Calculated properties

cubic ordered Ba0.5Sr0.5Pb3 (space group Fm-3m) | PET-MAD-S 1.6 (machine-learned potential) | formation enthalpy: -0.45 eV per atom
hexagonal Pd6GeSi2 (space group P-62m) | GGA-PBEsol | formation enthalpy: -0.68 eV per atom
cubic SnPdTh (space group F-43m) | GGA-PBEsol | formation enthalpy: -0.89 eV per atom
tetragonal MgAg2GeS4 (space group I-4) | PET-MAD-S 1.6 (machine-learned potential) | formation enthalpy: -0.67 eV per atom
cubic SnMn3N (space group Pm-3m) | GGA-PBEsol | formation enthalpy: -0.29 eV per atom
orthorhombic NiMg2H4 (space group Cmmm) | GGA-PBE (remark: doubtful: it includes the strain energy of another functional's geometry) | formation enthalpy: -0.14 eV per atom
hexagonal TiS (space group P63/mmc) | rVV10 (remark: doubtful: it includes the strain energy of another functional's geometry) | formation enthalpy: -1.47 eV per atom; vs lab value: formation enthalpy = -65 kcal/mol (298 K)
monoclinic TiZrBiLiO6 (space group Cm) | GGA-PBEsol (remark: doubtful: it includes the strain energy of another functional's geometry) | formation enthalpy: -2.49 eV per atom
hexagonal GaZn3PAs2 (space group P-6m2) | r²SCAN | formation enthalpy: -0.05 eV per atom
rhombohedral Ni2CoRu2Si10 (space group R3m) | r²SCAN | formation enthalpy: -0.35 eV per atom
trigonal ordered PbS0.5Se0.5 (space group P3m1) | GGA-PBE | formation enthalpy: -0.45 eV per atom
hexagonal B4N3P (space group P-6m2) | PBE+D3(BJ) | formation enthalpy: -0.26 eV per atom
rock-salt LaS (space group Fm-3m) | PET-OMAD-S (machine-learned potential) | formation enthalpy: -2.07 eV per atom; vs lab value: formation enthalpy = -455 kJ/mol (298 K, thermochemical tables)
orthorhombic Al3N2P (space group Amm2) | r²SCAN+rVV10 (remark: doubtful: it includes the strain energy of another functional's geometry) | formation enthalpy: -0.40 eV per atom
Li2InBiS4 (space group C2/m) | GGA-PBEsol | formation enthalpy: -0.85 eV per atom
rhombohedral Mg3S2Se (space group R3) | r²SCAN | formation enthalpy: -1.59 eV per atom
tetragonal Fe2As (space group P4/nmm) | GGA-PBEsol | formation enthalpy: -0.11 eV per atom
CoNiB2 (space group P4/mmm) | DFT-LDA | formation enthalpy: -0.10 eV per atom
monoclinic In7As3Sb4 (space group Cm) | r²SCAN | formation enthalpy: -0.29 eV per atom
MnFe2CoPt8 (space group Pmm2) | WC (remark: doubtful: it includes the strain energy of another functional's geometry) | formation enthalpy: -0.21 eV per atom
orthorhombic Pd3Pt3Si2 (space group Pmmm) | r²SCAN (remark: doubtful: it includes the strain energy of another functional's geometry) | formation enthalpy: -0.37 eV per atom
orthorhombic ordered Bi2S1.5Te1.5 (space group Immm) | DFT-LDA | formation enthalpy: -0.07 eV per atom
orthorhombic TiPbBi2O6 (space group Pmm2) | GGA-PBEsol | formation enthalpy: -1.70 eV per atom
monoclinic ordered Si0.5Ge0.125Sn0.375 (space group P2) | TPSS (remark: doubtful: it includes the strain energy of another functional's geometry) | formation enthalpy: 0.15 eV per atom